Simulation summary

DFT-PBE gives W4Ag [Fmmm] (+1.2% biaxial strain in the (001) plane) a lattice parameter a of 3.218 Å, a b of 4.527 Å, a lattice parameter c of 22.89 Å, a density of 16.79 g/cm3, a mean NN distance of 2.735 Å and a d_min(Ag–first shell) of 2.777 Å.
DFT-PBE predicts that Co2AgInAs7 [P21/m] has a lattice parameter a of 6.765 Å, a b of 10.45 Å, a lattice parameter c of 6.771 Å and a lattice angle β of the conventional cell of 109.3 deg.
PBE+D3(BJ) predicts that MoNbSe4 [P-6m2] (+0.8% biaxial strain in the (0001) plane) has a lattice parameter a of 3.376 Å, a lattice parameter c of 12.55 Å, a density of 6.764 g/cm3, a mean NN distance of 2.566 Å, a d_min(Se–first shell) of 2.547 Å and a longest Se bond length in the first coordination shell of 2.585 Å.
DFT-PBE predicts that monoclinic AlNbO4 (-4.5% biaxial strain in the (001) plane) has a lattice parameter a of 11.70 Å, a b of 3.622 Å, a lattice parameter c of 6.770 Å, a density of 4.458 g/cm3, a mean NN distance of 1.821 Å and a d_min(Al–first shell) of 1.781 Å. Experiment gives AlNbO4 (C2/m) a = 12.156, b = 3.735, c = 6.489 Å (X-ray powder diffraction, on the paper's own axes).
DFT-PBEsol gives Cr2VAs2I2 [C2/m] (+2% biaxial strain in the (001) plane) a lattice parameter a of 13.73 Å, a b of 3.877 Å, a lattice parameter c of 6.686 Å, a density of 5.825 g/cm3, a mean NN distance of 2.558 Å and a d_min(As–first shell) of 2.456 Å.
DFT-PBEsol gives PtPdGe2 [P21/m] (+1.5% uniaxial strain along [010]) a lattice parameter a of 5.696 Å, a b of 3.699 Å, a lattice parameter c of 6.099 Å, a density of 11.54 g/cm3, a mean NN distance of 2.485 Å and a d_min(Pd–first shell) of 2.479 Å.
DFT-PBE gives A7 Sb (at 4 GPa) a lattice parameter a of 4.297 Å, a lattice parameter c of 10.86 Å, a density of 6.987 g/cm3, a mean NN distance of 2.928 Å, a d_min(Sb–first shell) of 2.928 Å and a longest Sb bond length in the first coordination shell of 2.928 Å. In experiments on Sb (R-3m) at ambient pressure, a = 4.31, c = 11.279 Å (powder, 298 K) and the density is 6.691 g/cm³ (at STP).
DFT-PBEsol predicts that CuAu-ordered CuInS2 [P-4m2] (at 2 GPa) has a lattice parameter a of 3.875 Å, a lattice parameter c of 5.402 Å, a density of 4.964 g/cm3, a mean NN distance of 2.316 Å and an average S-site bond length (4 nearest neighbors) of 2.366 Å. Experiment gives CuInS2 (chalcopyrite, I-42d) at ambient pressure a density of 4.75 g/cm³. Experiment gives CuInS2 (P-4m2) at ambient pressure a = 3.932, c = 5.498 Å (single crystal, single-crystal X-ray diffraction).
DFT-PBEsol gives ScSbGe2Te2 [P4mm] (+1% biaxial strain in the (001) plane) a lattice parameter a of 3.953 Å, a lattice parameter c of 8.988 Å, a density of 6.705 g/cm3, a mean NN distance of 2.908 Å, a d_min(Ge–first shell) of 2.795 Å and a longest Ge bond length in the first coordination shell of 2.946 Å.
DFT-PBE gives an atomically thin sheet of Sb2SeTe2 a lattice parameter a of 4.224 Å, a mean NN distance of 2.969 Å and a thickness t measured between outermost atomic centres of 7.273 Å.
DFT-PBE gives ordered Sn0.25Si0.25Ge0.5 [P3m1] a lattice parameter a of 4.158 Å, a lattice parameter c of 6.896 Å, a density of 4.696 g/cm3, a mean NN distance of 2.532 Å, a d_min(Si–first shell) of 2.514 Å and a longest Si bond length in the first coordination shell of 2.633 Å.
PBE+U predicts that Ho3Mn2O7 [Cmcm] has a lattice parameter a of 20.27 Å, a b of 5.532 Å and a lattice parameter c of 5.441 Å.